Computed values

formula, space group, system, theory, remark, result, expt.
Pd4Ge, Cmmm, -, GGA-PBEsol, -, electronic DOS in a window of about ±0.2 eV centered on the Fermi energy 0.449 states/eV per atom; G_H 54.59 GPa; Hill-averaged Young's modulus 148.5 GPa; polycrystalline Poisson's ratio ν (Hill average) 0.360; polycrystalline longitudinal sound velocity 4.827 km/s; transverse sound velocity v_t of the polycrystalline aggregate 2.259 km/s, -
PdCs2F3Cl, Amm2, -, mBEEF, doubtful, conduction-band effective mass 2.46 m₀, -
PtZrGe, F-43m, pressure: 6 GPa, LDA, -, cell volume per atom 18 Å³ per atom, "PtZrGe (Pnma) at ambient pressure: volume 16.91 Å³/atom (295 K, diffraction)"
Ga2ScN3, Immm, -, HSE, -, calculated band gap 2.9 eV, -
BeB2C2, Pnnm, -, r²SCAN, -, calculated smallest direct gap 2.151 eV, -
BiBaRb, P4/nmm, -, GGA-PBEsol, doubtful, hole effective mass m_h* harmonically averaged over directions 0.982 m₀, -
InMgRbF4, I4mm, -, GGA-PBEsol, -, formation energy -2.7 eV per atom, -
W3MnB8, Fmmm, -, r2SCAN+rVV10, not the ground state, net magnetization 0.3 Bohr magnetons per atom, -
MgNi2Cu3, P6/mmm, -, r²SCAN, -, lattice parameter a 4.736 Å; lattice constant c 4.014 Å; D_calc 7.078 g/cm³; mean NN distance 2.449 Å, -
SnHgAgCuSe2Te2, C2, -, r2SCAN+D3(BJ)+SOC, -, electronic DOS in a window of about ±0.2 eV centered on the Fermi energy 0.063 states/eV per atom, -
ordered GeSe0.25S0.75, Pm, -, r2SCAN-L, -, calculated band gap 1.3 eV, -
Mo4TaSc, F-43m, -, optB88-vdW, -, formation energy 0.0 eV per atom, -
InCdCuS3, Cm, -, HSE, -, calculated smallest direct gap 1.133 eV; hole effective mass m_h* harmonically averaged over directions 0.443 m₀, -
ZnAu2SiS2Te2, C2, -, r²SCAN, -, conduction-band effective mass 0.25 m₀, -
ordered CdS0.5Se0.25Te0.25, R3m, +1.5% strain applied along the [1-100] axis, BEEF-vdW, -, cell volume per atom 30 Å³ per atom, -
AlGa5P3As3, P3m1, -, r²SCAN, -, conduction-band effective mass 0.13 m₀, -
HfHgLaSb3, P21/m, -, r²SCAN, -, electronic DOS in a window of about ±0.4 eV centered on the Fermi energy 0.338 states/eV per atom, -
MgPd3O6, Cmmm, -, GGA-PBEsol, -, G_H 67.47 GPa; Hill-averaged Young's modulus 181.2 GPa; polycrystalline Poisson's ratio ν (Hill average) 0.343; polycrystalline longitudinal sound velocity 6.481 km/s; transverse sound velocity v_t of the polycrystalline aggregate 3.168 km/s, -
MoTaSi2As2, P4mm, -, HISS, -, cell volume per atom 15 Å³ per atom, -
PdNi2Sn4, R-3m, -, GGA-PBEsol, -, formation energy -0.3 eV per atom, -
Cu2PS4, I-42m, biaxially strained by +2.4% in the (001) plane, HSE, -, cell volume per atom 20 Å³ per atom, -
Cu3Au3Ti2ZrHf3, Cmm2, -1.2% strain applied along the [001] axis, GGA-PBEsol, -, lowest zone-centre optic mode frequency (negative when imaginary) 50.67 1/cm, -
BeZnSe2, Pna21, at 1.5 GPa, r²SCAN, -, cell volume per atom 19 Å³ per atom, -
MnCr2Zr, F-43m, at the lattice parameters of TiCr2Mn, r²SCAN, doubtful, lowest zone-centre optic mode frequency (negative when imaginary) 297.7 1/cm, -
AgAu5, Cmmm, -, r2SCAN+SOC, -, electronic DOS in a window of about ±0.2 eV centered on the Fermi energy 0.279 states/eV per atom, -
MoNbSi2C4, P3m1, pressure: 4 GPa, r2SCAN+SOC, -, cell volume per atom 12 Å³ per atom, -
CaNiPN, P4/nmm, -, GGA-PBEsol, -, lowest zone-centre optic mode frequency (negative when imaginary) 158.9 1/cm; phonon-induced electrical resistivity parallel to the basal plane at 300 K 21.05 μΩ cm; 300 K lattice-scattering resistivity along c 90.02 μΩ cm; λ 0.307; electronic mean free path at T = 300 K 6.229 nm, -
cyclohexasulfur (S), -, pressure: 1 GPa, r2SCAN+D3(BJ), -, calculated smallest direct gap 2.137 eV, -
AuNiTi2, P4mm, -, LDA, -, cell volume per atom 14 Å³ per atom, -
ordered GaAs0.5Sb0.5, Pmm2, at the lattice parameters of Al2AsSb, LAK, -, calculated smallest direct gap 0.349 eV, "unstrained GaAs0.5Sb0.5 (alloy, F-43m): band gap 0.81 eV"
ordered Mg0.8Zn0.2S0.6Se0.4, R3m, -, PET-OMAD-S (machine-learned potential), -, cell volume per atom 23 Å³ per atom, -
Y4C2SbAs, P-6m2, -, r²SCAN, -, D_calc 5.613 g/cm³; mean NN distance 2.660 Å; lattice parameter a 3.694 Å; lattice constant c 14.43 Å; Y-site bond length averaged over the 3 nearest neighbours 2.521 Å, -